Simulation summary

When LaAgInGa [#216] is calculated with DFT-HSE06, the calculated band-gap energy is 0.0 eV.
We ran DFT-HSE06 on Ta$_{11}$W [#65] and found that its calculated band-gap energy is 0.0 eV.
We ran DFT-PBEsol on BaSbAsP [#5] and found that its calculated band-gap energy is 0.0 eV.
We ran DFT-HSE06 on Hf$_{5}$PtZn$_{4}$ (101) [#123] (film thickness 12.9 Å) and found that its calculated band-gap energy is 0.0 eV.
We ran DFT-HSE06 on Hg$_{4}$Zn$_{2}$Se$_{3}$Te$_{2}$S [#8] and found that its calculated band-gap energy is 0.0 eV.
When Zr$_{2}$N$_{2}$Te [#194] is calculated with DFT-HSE06, the calculated band-gap energy is 0.0 eV.
We ran r2SCAN+rVV10 on CaPdAuGa$_{2}$ (100) [#129] (film thickness 4.2 Å) and found that its calculated band-gap energy is 0.0 eV.
When a (010) film of Ca2Pt2Cd (about 9 Å thick, with Au for the outermost Pt) is calculated with DFT-HSE06, the calculated band-gap energy is 0.0 eV.
When a 2D slab of TaSe$_{2}$ (tantalum diselenide) [#187] (layer count 1) is calculated with HSE06+D3(BJ), the calculated band-gap energy is 0.0 eV. Measurements on bulk TaSe2 (P63/mmc) find a band gap of 0 eV (a metal, no gap).
We ran TM on LaYO$_{2}$Te [#107] and found that its calculated band-gap energy is 1.7 eV.
We ran DFT-HSE06 on La$_{2}$AgZn [#6] and found that its calculated band-gap energy is 0.0 eV.
When MgCdTe2 [Cm] is calculated with DFT-HSE06, the calculated band-gap energy is 2.3 eV.
We ran DFT-r2SCAN on CdHgSnSiP4 [Ama2] and found that its calculated band-gap energy is 0.0 eV.
We ran DFT-PBEsol on LaCoSb$_{2}$ (100) [#129] (film thickness 4.3 Å) and found that its calculated band-gap energy is 0.2 eV.
We ran HSE12s on Zr$_{8}$N$_{2}$O [#12] and found that its calculated band-gap energy is 0.0 eV.
We ran vdW-DF2 on a film, in (11$\bar{2}$0) orientation, of NiCuAl$_{3}$ (roughly 8 Å in thickness, outermost Al sites occupied by In) and found that its calculated band-gap energy is 0.0 eV.